YbZnSn (P63mc): theory against experiment

### Volume
| source | value | notes |
|---|---|---|
| MACE-MPA-0 (machine-learned potential) | 23.34 Å³/atom | calculated |
| PBEsol | 21.93 Å³/atom | calculated |
| r2SCAN | 22.75 Å³/atom | calculated |
| r2SCAN+rVV10 | 22.31 Å³/atom | calculated |
| expt. | 23.32 Å³/atom | diffraction |

### Band gap
| source | value | notes |
|---|---|---|
| PBEsol | 0.00 eV | calculated |
| r2SCAN+rVV10 | 0.00 eV | calculated |
| HSE06 | 0.00 eV | calculated |
| r2SCAN | 0.00 eV | calculated |
| r2SCAN+SOC | 0.00 eV | calculated |
| expt. | 0 eV | metallic, no gap |

### Resistivity at 300 K
| source | value | notes |
|---|---|---|
| r2SCAN | 17.93 μΩ cm | calculated |
| expt. | 440 μΩ cm | 300 K |